- NaGeSb [P3m1]: MACE-MPA-0 (machine-learned potential) ΔEf -0.2 eV atom⁻¹
- BeZn2STe2 [P63mc, #186]: DFT (r2SCAN) electron band mass 0.20 m_0
- Be2Cd3Te5 [I-4m2]: DFT (r2SCAN) volume 30 Å³/atom
- Mg2Cd3S5 [Imm2], +2% biaxial strain in the (100) plane: DFT (r2SCAN) lowest Γ-point phonon frequency excluding acoustic modes (imaginary reported as negative) 43.93 cm^-1, average ε∞ 4.702, orientationally averaged refractive index in the long-wavelength limit 2.168
- Au4GeBi2S [I4/mmm, #139]: SevenNet-l3i5 (machine-learned potential) volume 23 Å³/atom
- Ca2Rh3Zn [R-3m]: PET-MAD-S 1.6 (machine-learned potential) stiffness matrix element C44 39.40 GPa, Poisson's ratio (Hill) 0.321, polycrystalline longitudinal elastic wave velocity vl 5.068 km s⁻¹, isotropic aggregate VS 2.603 km s⁻¹, Debye temperature from elastic wave velocities 333.5 K
- SrYRu2Ge2 [P4mm]: DFT (PBEsol) (remark: without LO-TO splitting) ω_max(Γ) 261 cm^-1
- wurtzite GaP [P63mc], at 0.5 GPa: GFN1-xTB (tight binding) volume 22 Å³/atom [experimental value: GaP (F-43m) at ambient pressure: volume 20.24 Å³/atom (diffraction)]
- MgLa3O (magnesium lanthanum oxide) [Pm-3m, #221]: hybrid DFT (HSE06) (remark: doubtful: it includes the strain energy of another functional's geometry) ΔEf -1.3 eV atom⁻¹
- ZnNi5V4O16 (zinc nickel vanadium oxide) [C2/m, #12]: hybrid DFT (HSE06) ω_max(Γ) of the simulation cell 929.7 cm^-1, largest local magnetic moment (spin contribution) 1.736 Bohr magnetons, formation energy referenced to the Cmce phases of Zn3V2O8 and Ni3V2O8 0.633 meV/atom
- CaPdAs2O6 [R3, #146]: MACE-MPA-0 (machine-learned potential) (remark: without LO-TO splitting) ω_max(Γ) 742 cm^-1
- BaLi4As2 (barium lithium arsenide) [R-3m, #166]: PET-OMat-S (machine-learned potential) volume 21 Å³/atom
- ZnIn2SnAs4 [I-42m]: SCAN (remark: doubtful: it includes the strain energy of another functional's geometry) ΔEf -0.3 eV atom⁻¹
- Ca3MnC4 (calcium manganese carbide) [C2/m, #12]: HSEsol electronic density of states near the Fermi level (within about 0.2 eV) 0.175 states/eV per atom, near-EF spin polarization -18.88 %, largest local magnetic moment (spin contribution) 3.133 Bohr magnetons
- Mn-Fe-Al compound Mn2FeAl [F-43m, #216]: hybrid DFT (HSE06) ΔEf 0.0 eV atom⁻¹
- K2NbBiO6 (potassium niobium bismuth oxide) [Fm-3m, #225]: DFT (r2SCAN) volume 14 Å³/atom
- BaAg2As2 (barium silver arsenide) [I4/mmm, #139]: DFT (PBEsol) ΔEf -0.5 eV atom⁻¹
- Mg2Cd3Se3Te2 [R3m, #160], -2.4% uniaxial strain along [0001]: hybrid DFT (HSE06) (remark: without LO-TO splitting) ω_max(Γ) 318 cm^-1
- Hf-Rh-Cu compound HfRh2Cu [P4/mmm, #123]: DFT (PBEsol) stiffness matrix element C13 184.1 GPa, stiffness matrix element C33 295.4 GPa, stiffness matrix element C44 120.8 GPa, Poisson's ratio (Hill) 0.309, polycrystalline longitudinal elastic wave velocity vl 5.125 km s⁻¹, isotropic aggregate VS 2.692 km s⁻¹
- Ga2Al2P3Sb [C2, #5]: hybrid DFT (HSE06) theoretical min. direct gap 1.770 eV
- Ru-Pd compound RuPd3 [Pm-3m, #221]: hybrid DFT (HSE06) theoretical band gap Eg 0.0 eV
- Ru-Ni-Ir compound RuNiIr [I4mm, #107], on the lattice of RuNiCu: TM electronic density of states near the Fermi level (within about 0.2 eV) 1.221 states/eV per atom, avg. Fermi velocity vF 3.999 10⁵ m/s
- K2AgOBr [P4/mmm, #123]: DFT (r2SCAN) electron band mass 0.35 m_0
- MgBe2Zn2S5 (magnesium beryllium zinc sulfide) [R3m, #160]: PET-OMAD-S (machine-learned potential) lowest Γ-point phonon frequency excluding acoustic modes (imaginary reported as negative) 45.99 cm^-1, lattice thermal conductivity (κxx + κyy + κzz)/3 at 300 K 15.37 W m-1 K-1, in-plane (⊥ c) lattice thermal conductivity at 300 K 19.59 W m-1 K-1, c-axis lattice thermal conductivity at 300 K 6.914 W m-1 K-1, lattice thermal conductivity (κxx + κyy + κzz)/3 at 300 K with one isotope per element 16.10 W m-1 K-1
- Au-Cu-Sn compound Au2Cu2Sn [I4mm, #107]: hybrid DFT (HSE06) theoretical band gap Eg 0.0 eV
- In4S3 (indium sulfide) [R-3m, #166]: DFT (PBEsol) ΔEf -0.4 eV atom⁻¹
- Nb-Rh-Ni compound NbRhNi [P63/mmc, #194]: DFT (PBEsol) stiffness matrix element C33 473.8 GPa, stiffness matrix element C44 61.17 GPa, Poisson's ratio (Hill) 0.353, polycrystalline longitudinal elastic wave velocity vl 5.898 km s⁻¹, isotropic aggregate VS 2.813 km s⁻¹, Debye temperature from elastic wave velocities 394.0 K
- Ba2IrZnO6 (barium iridium zinc oxide) [Fm-3m, #225], -2% biaxial strain in the (001) plane: DFT (r2SCAN) (remark: not the ground state; without LO-TO splitting) ω_max(Γ) 756 cm^-1
- AsSbSeTe2 [C2/m]: rVV10 (remark: without LO-TO splitting) ω_max(Γ) 185 cm^-1
- Y-Ti-Hf-Ir compound YTiHfIr2 [I-4m2, #119]: DFT (r2SCAN) volume 20 Å³/atom
- Ca4MgTe5 (calcium magnesium telluride) [Immm, #71]: DFT (r2SCAN) theoretical band gap Eg 2.0 eV
- Ca2In2I5Cl [Amm2]: hybrid DFT (HSE06) theoretical band gap Eg 3.6 eV